{"formula": "MoNi₈(1 0 0)", "sg": "I4/mmm", "case": "slab thickness = 14.9 Å", "xc": "DFT-r2SCAN", "calculated bandgap energy [eV]": 0.00}
{"formula": "ordered SnSe₀.₂₅S₀.₇₅", "sg": "P1", "xc": "r²SCAN+rVV10", "calculated bandgap energy [eV]": 0.99, "measured": "SnSe0.25S0.75 (alloy, orthorhombic, Pnma): smallest direct gap 1.2 eV (film, UV-Vis transmission)"}
{"formula": "CMoTi", "sg": "I4₁md", "xc": "DFT-r2SCAN", "lattice constant a [Å]": 4.248, "lattice constant c [Å]": 8.578, "density [g/cm^3]": 6.686, "⟨dNN⟩ [Å]": 2.039, "closest atom–atom distance [Å]": 2.031}
{"formula": "Ti2Ni", "sg": "Fmmm", "xc": "DFT-r2SCAN", "N(E) within ~0.4 eV of EF [states/eV per atom]": 0.814}